Formula  Space group  Case  Functional  Volume [Å³ per atom]  expt.
Cs3V2O5F4  P1  -  r2SCAN meta-GGA  20.9  -
Ga3MoO6  #148  -  r2SCAN+U  10.2  -
K2La2Ti3O10  I4/mmm  -  r2SCAN meta-GGA  13.2  -
YZrN2  #166  -  r2SCAN meta-GGA  13.2  -
RhO2  Pa-3  -  r2SCAN meta-GGA  9.5  -
CaCrF7  #74  -  r2SCAN+U  16.5  -
LuFe4Si2  #136  -  r2SCAN meta-GGA  13.9  -
Mn2FeSn2  #12  -  r2SCAN meta-GGA  18.1  -
CsCu2VTe4  Ama2  -  GGA-PBE  33.1  -
BaGaAlSe4  #82  -  HSE06 hybrid DFT  30.2  -
Hf3Te2S2Br4  #10  -  r2SCAN+rVV10  28.9  -
ErS2  #62  -  r2SCAN meta-GGA  20.5  -
lithium aluminium hydride (LiAlH4)  #14  -  r2SCAN meta-GGA  8.4  -
SmZn9  #191  -  r2SCAN+rVV10  15.8  -
LiYAs2  #11  non-spin-polarized  r2SCAN meta-GGA  19.8  -
Cs3SbO4  I-43m  -  r2SCAN meta-GGA  25.8  -
Cs2AgRhI6  #225  -  r2SCAN meta-GGA  37.9  -
TlOBr  #166  -  r2SCAN+rVV10  20.4  -
SbO2F  Cmc21  -  r2SCAN+rVV10  12.3  -
lithium ozonide (LiO3)  #63  -  r2SCAN meta-GGA  9.7  LiO3 (Imm2): volume = 9.78 Å³/atom (diffraction)
IrTeI  #216  -  rev-vdW-DF2  29.8  -
OsVF6  P-1  -  r2SCAN+U  12.6  -
Ni11Fe4S16  P-3m1  -  r2SCAN meta-GGA  14.6  -
CdThF6  #12  -  r2SCAN meta-GGA  12.7  -